Simulation summary

| formula | space group | case | theory | remark | volume [Å³ per atom] | measured |
|---|---|---|---|---|---|---|
| ScInSe₂ | #160 | - | PET-OMat-S (machine-learned potential) | - | 26 | - |
| TiNbIr₂SiGe | #187 | 2:2 superlattice | PET-OMat-S (machine-learned potential) | - | 15 | - |
| L21 FeCo₂Ge | - | - | r²SCAN | - | 12 | - |
| BaGaBi | #156 | - | SevenNet-0+D3(BJ) (machine-learned potential) | doubtful: it relaxed to a cell whose proportions differ from the given one's by over 8% | 33 | - |
| ditungsten boride (W₂B) | #60 | - | PET-MAD-S 1.6 (machine-learned potential) | - | 13 | W2B (I4/mcm): volume 12.26 Å³/atom (diffraction) |
| Zn₂C | #225 | - | PBEsol+D3 | - | 11 | - |
| AgCu₃Au₃In | #187 | 1:1 superlattice | PET-MAD-S 1.6 (machine-learned potential) | - | 16 | - |
| Co₂HfGe₂ | #139 | - | PBEsol | - | 14 | - |
| ordered Ba₀.₅Sr₀.₅AuSi | #187 | 1:1 superlattice | SevenNet-l3i5 (machine-learned potential) | - | 26 | - |
| La₂NiCuAs₂ | #187 | - | r²SCAN+rVV10 | - | 21 | - |
| ordered Hf₀.₅Ti₀.₅In₀.₅Al₀.₅ | #99 | - | PBEsol | - | 18 | - |
| MnCrS₄ | #187 | 1:1 superlattice | rev-vdW-DF2 | - | 16 | - |